Calculated properties

SeOF₂ (P2₁/m), under 1 GPa by rVV10 -> min. optical phonon freq. at Γ (imag. as negative) 69.79 1/cm
Al₄SeS₃Cl₄ (P3m1) by rVV10 (remark: doubtful) -> hole effective mass m_h* harmonically averaged over directions 1.261 m₀
CaY2Ru (P4/mmm) by HSE06 hybrid DFT (remark: without LO-TO splitting) -> highest optical phonon frequency at Γ 201 1/cm
yttrium scandium gallium nitride (YSc₂GaN₄) (Pm) by MVS -> CBM effective mass 0.74 m₀
Pd-Pt-Sn compound Pd₃PtSn₄ (Pm) by PET-MAD-S 1.6 (machine-learned potential) -> heat of formation -0.52 eV per atom
InBPSb (R3m), -1% uniaxial strain along [0001] by rSCAN -> calculated smallest valence-to-conduction band gap at the same k-point 0.775 eV
cobalt gallium germanide (CoGaGe) (F4̄3m) by r2SCAN meta-GGA -> min. optical phonon freq. at Γ (imag. as negative) 179.6 1/cm
titanium tantalum silicide (TiTaSi₂) (Immm) by HSE06 hybrid DFT (remark: doubtful: it includes the strain energy of another functional's geometry) -> heat of formation -0.46 eV per atom
orthorhombic FeS₂, biaxially strained by +0.75% in the (001) plane by DFT (PBEsol) -> V/N 13.2 Å³/atom [experiment: unstrained FeS2 (Pnnm): volume 13.61 Å³/atom (diffraction)]
Ba-Ga-Mg compound BaGa₃Mg (I4mm) by DFT (PBEsol) -> calculated band gap 0.00 eV
potassium rubidium silver antimonide (KRb₂Ag₃Sb₂) (R3̄m) by DFT (PBEsol) -> bulk modulus B 20 GPa
strontium lanthanum iron oxide (Sr₂LaFeO₆) (Fm3̄m), in the unit cell of Ba₂LaFeO₆ by HSE06 hybrid DFT (remark: doubtful: two programs disagree under PBEsol) -> min. optical phonon freq. at Γ (imag. as negative) -144.7 1/cm